Task: estimate the MACE-MPA-0 (machine-learned potential) result for Pd3S (space group Cmcm) (+2% biaxial strain in the (010) plane).
Answer: volume 16.3 Å³/atom

Q: What does r2SCAN meta-GGA give for CsCrSb2S7 (space group C2)?
A: The volume is 30.5 Å³/atom.

Q: What does rSCAN give for Pd₂Ge (space group P6₃/mmc)?
A: The electronic density of states near the Fermi level (within about 0.2 eV) is 0.487 states/eV per atom.

Task: estimate the SCC-DFTB+LJ (tight binding) result for C₉H₅N (space group P1̄) (+1.5% biaxial strain in (001), no Poisson relaxation).
Answer: computed direct band gap 3.744 eV

Q: What does r2SCAN meta-GGA give for Ti₃Fe₄Ga (space group P4/mmm) (+1.5% (001) biaxial strain)?
A: The total energy per atom referenced to zero strain is 6.812 meV per atom and the average in-plane stress (tensile positive) is 6.247 GPa.

Q: What does r2SCAN meta-GGA give for MgCd₂Zn₃Te₆ (space group Cm) (-2.25% (010) biaxial strain)?
A: The computed direct band gap is 1.436 eV.

Q: What does rigid-ion Morse (force field) give for kyanite (Al₂SiO₅) (-2.4% (100) biaxial strain)?
A: The volume is 8.8 Å³/atom.
Measurements on unstrained Al2SiO5 (P-1) find a volume of 9.17 Å³/atom (298 K, diffraction).

Task: estimate the DFT (PBEsol) result for CdSn₂ZnO₄ (space group Cmmm).
Answer: formation enthalpy -0.95 eV atom⁻¹